First-principles data

HoCO2N (Cc)
functional: r2SCAN
mean atomic volume: 11.4 A^3/atom

2H-YCuO2 (P63/mmc), temperature: 300
functional: Boltzmann equation in r2SCAN
average lattice thermal conductivity at 300 K from the Boltzmann transport equation with r2SCAN: 21.96 W m-1 K-1
smallest principal value of the lattice thermal conductivity tensor at 300 K calculated with the r²SCAN functional: 19.64 W m-1 K-1
κ<sub>L</sub>,max/κ<sub>L</sub>,min (r2SCAN, 300 K): 1.4
mean fractional phonon linewidth ⟨Γ/ω⟩ at T = 300 K from r²SCAN: 1.7 %
wave-like tunneling fraction of the lattice thermal conductivity at 300 K from the Boltzmann transport equation with r2SCAN: 1 %

Au<sub>2</sub>NaCsTe<sub>2</sub> (Ibam)
functional: r2SCAN
remark: without LO-TO splitting
highest-frequency Γ mode without LO–TO splitting: 207 cm⁻¹

Ni<sub>2</sub>Y<sub>3</sub> (R-3)
functional: r2SCAN
mean atomic volume: 22.5 A^3/atom
lab value: Ni2Y3 (P41212): volume 23.09 Å³/atom (diffraction)

NaCuCO3 (P21/m)
functional: r2SCAN+rVV10
calculated Kane energy at the minimum direct band gap: 0.00 eV

Hg<sub>3</sub>BrF<sub>5</sub> (Cm)
functional: r2SCAN with spin-orbit coupling
Rashba coupling strength α<sub>R</sub> at the bottom of the conduction band in r2SCAN: 0.14 eV Å
uniaxial spin fraction at the CB edge (r2SCAN): 66 %
overall single-axis fraction of the CBM spin texture (r2SCAN): 65 %
valley splitting energy at the top of the valence band with the r2SCAN meta-GGA: 0.000 meV

dimagnesium titanate (Imma)
functional: r2SCAN
mean atomic volume: 10.7 A^3/atom

ZnIn2Se3S (Amm2)
functional: optB86b-vdW
mass density: 4.98 g cm⁻³
energy relative to competing phases: 47 meV/atom